DFT results

| compound | symmetry | experiment | method | V/N [Å3/atom] |
|---|---|---|---|---|
| ScZrS₂ | No. 194 | - | DFT-r2SCAN | 17.9 |
| LaI₂Br | No. 63 | - | r2SCAN+rVV10 | 37.2 |
| Pb₂CrS₂Br₂ | No. 139 | - | r2SCAN+rVV10 | 25.4 |
| silver copper sulfide (AgCuS) | No. 63 | volume = 18.00 Å³/atom (diffraction) | DFT-HSE06 | 19.2 |
| CaAuSb | No. 186 | CaAuSb (P63/mmc): volume = 23.85 Å³/atom (diffraction) | DFT-r2SCAN | 25.1 |
| ThRuSi | No. 129 | - | DFT-r2SCAN | 20.6 |
| LiSrSb | No. 62 | volume = 27.29 Å³/atom (diffraction) | HSE06+D3 | 25.3 |
| NaBa2AgH6 | P4/mmm | - | DFT-r2SCAN | 14.6 |